Simulation summary

At the DFT (PBEsol) level, chalcopyrite ZnSiAs2 (remark: without LO-TO splitting) shows a top zone-centre optical mode of 390 cm^-1.
According to DFT (LDA), Cs2SnI6 (Fm-3m) (+1% uniaxial strain along [001]) (remark: without LO-TO splitting) has a top zone-centre optical mode of 164 cm^-1.
At the PET-OMat-S (machine-learned potential) level, L10 PdPt ((001)-plane biaxial strain: +1.5%) (remark: without LO-TO splitting) shows a top zone-centre optical mode of 200 cm^-1.
Measurements on BiVO4 (monoclinic, C2/c) find a highest zone-centre phonon of 825 cm⁻¹ (powder, Raman spectroscopy). At the PET-OMAD-S (machine-learned potential) level, BiVO4 (Cmmm) (remark: without LO-TO splitting) shows a top zone-centre optical mode of 655 cm^-1.
According to GFN1-xTB (tight binding), ordered W0.5Mo0.5Se2 (P-6m2) ([0001] axis strained by -2.25%, remaining dimensions unchanged) (remark: without LO-TO splitting) has a top zone-centre optical mode of 306 cm^-1.
According to DFT (PBE), OsNbO4 (Cmmm) (remark: without LO-TO splitting) has a top zone-centre optical mode of 699 cm^-1.
As measured, MgO (rocksalt, Fm-3m) has a highest zone-centre phonon of 396 cm⁻¹ (single crystal, 300 K, infrared spectroscopic ellipsometry). According to rigid-ion Morse (force field), MgO (P42/mnm) (remark: without LO-TO splitting) has a top zone-centre optical mode of 679 cm^-1.
At the MACE-MPA-0 (machine-learned potential) level, Ga2InYO6 (R3) (remark: without LO-TO splitting) shows a top zone-centre optical mode of 612 cm^-1.
At the DFT (r2SCAN) level, Ga3Li (Pm-3m) (in the LiAl3 lattice) (remark: without LO-TO splitting) shows a top zone-centre optical mode of 317 cm^-1.
At the PET-OMat-S (machine-learned potential) level, InGa2PAs2 (I-4m2) (remark: without LO-TO splitting) shows a top zone-centre optical mode of 321 cm^-1.
At the EAM (force field) level, WTi (Cmmm) (remark: without LO-TO splitting) shows a top zone-centre optical mode of 285 cm^-1.
According to MACE-MPA-0 (machine-learned potential), HfMgO3 (R-3) (remark: without LO-TO splitting) has a top zone-centre optical mode of 633 cm^-1.
According to MACE-MPA-0 (machine-learned potential), PbTi2HfO6 (P4/mmm) (remark: doubtful: it relaxed to a cell whose proportions differ from the given one's by over 8%; without LO-TO splitting) has a top zone-centre optical mode of 750 cm^-1.
According to DFT (LDA), hcp Ta (P63/mmc) (remark: without LO-TO splitting) has a top zone-centre optical mode of 197 cm^-1.
According to PBE+D3(BJ), a sheet of BAs (remark: without LO-TO splitting) has a top zone-centre optical mode of 826 cm^-1.
At the PET-OMat-S+D3(BJ) (machine-learned potential) level, HfSSe (P3m1) (remark: without LO-TO splitting) shows a top zone-centre optical mode of 305 cm^-1.
Experiment gives unstrained Te (trigonal, P3121) a highest zone-centre phonon of 140 cm⁻¹ (300 K, Raman scattering). According to DFT (PBE), trigonal Te (P3121) (+2% biaxial strain in the (0001) plane) (remark: without LO-TO splitting) has a top zone-centre optical mode of 133 cm^-1.
According to MACE-MPA-0+D3(BJ) (machine-learned potential), Al2LaYO6 (P-3m1) (remark: without LO-TO splitting) has a top zone-centre optical mode of 851 cm^-1.
According to DFT (PBEsol), B2NP (R3m) (uniaxial strain ε = +0.8% along [0001]) (remark: without LO-TO splitting) has a top zone-centre optical mode of 969 cm^-1.
At the SevenNet-0 (machine-learned potential) level, CdMg3N (Pm-3m) (remark: without LO-TO splitting) shows a top zone-centre optical mode of 315 cm^-1.
At the optB88-vdW level, CsCl-type OsSi (shear strain of +3% between the [110] and [001] directions) (remark: without LO-TO splitting) shows a top zone-centre optical mode of 251 cm^-1.
At the DFT (PBEsol) level, a two-dimensional (2D) nanosheet of GaSbSe2Te (remark: without LO-TO splitting) shows a top zone-centre optical mode of 221 cm^-1.
According to DFT (PBEsol), Al2Ru (I4/mmm) (remark: without LO-TO splitting) has a top zone-centre optical mode of 448 cm^-1.
At the PET-OMAD-S (machine-learned potential) level, Mo2WTa2C5 (P3m1) (remark: without LO-TO splitting) shows a top zone-centre optical mode of 718 cm^-1.
According to MACE-MPA-0 (machine-learned potential), Al3Ga3N2As4 (P3m1) (remark: without LO-TO splitting) has a top zone-centre optical mode of 602 cm^-1.
At the MACE-MPA-0 (machine-learned potential) level, CSi2O6 (C2) (remark: without LO-TO splitting) shows a top zone-centre optical mode of 1142 cm^-1.
According to PET-OMAD-S (machine-learned potential), WTaGe4 (Cmmm) (remark: without LO-TO splitting) has a top zone-centre optical mode of 234 cm^-1.
According to DFT (PBE), TaK2SbO6 (Fm-3m) (remark: without LO-TO splitting) has a top zone-centre optical mode of 839 cm^-1.
At the PET-OMat-S (machine-learned potential) level, AlGaInSb3 (P3m1) (+1.5% biaxial (0001) strain at constant perpendicular cell length) (remark: without LO-TO splitting) shows a top zone-centre optical mode of 293 cm^-1.
According to AM05, Al2NP (P3m1) ((0001)-plane biaxial strain: +2%) (remark: without LO-TO splitting) has a top zone-centre optical mode of 646 cm^-1.
According to PET-MAD-S 1.6 (machine-learned potential), ordered Sn0.25Si0.25Ge0.5 (I-42d) (remark: without LO-TO splitting) has a top zone-centre optical mode of 382 cm^-1.
According to DFT (r2SCAN), GeTi3O8 (P312) ([0001] axis strained by -4.5%, remaining dimensions unchanged) (remark: without LO-TO splitting) has a top zone-centre optical mode of 1083 cm^-1.